* LuInOSe2 (P4/nmm): r2SCAN+D3(BJ)-ATM (remark: doubtful) conduction-band effective mass 0.17 m_0
* mercury sulfide (P4₂/mnm, no. 136): PET-OMAD-S (machine-learned potential) atomic volume 27 Å³/atom [experiment: HgS (F-43m): volume = 25.05 Å³/atom (diffraction)]
* β-NiMn: hybrid DFT (HSE06) atomic volume 13 Å³/atom [experiment: volume = 13.23 Å³/atom (diffraction)]
* L12 TiIr₃ (Pm-3m, no. 221), -1% (111) biaxial strain: DFT (r2SCAN) minimum optical phonon frequency ω_min at the Γ point (imaginary modes negative) 133.3 cm^-1
* SrCuRuGe2 (I-4m2): GAM formation enthalpy -0.1 eV per atom
* ordered Mo₂Si₀.₇₅Ge₀.₂₅ (P422, no. 89): DFT-PBEsol longitudinal wave speed cL in a polycrystal 6.720 km/s, polycrystalline transverse sound velocity 3.521 km/s, Debye temperature from elastic constants 481.6 K
* BaSrPt₂O₆ (Amm2, no. 38): hybrid DFT (HSE06) theoretical electronic band gap 2.5 eV
* Ga₃Al₃P₄As₂ (P3m1, no. 156): DFT (r2SCAN) conduction-band effective mass 0.36 m_0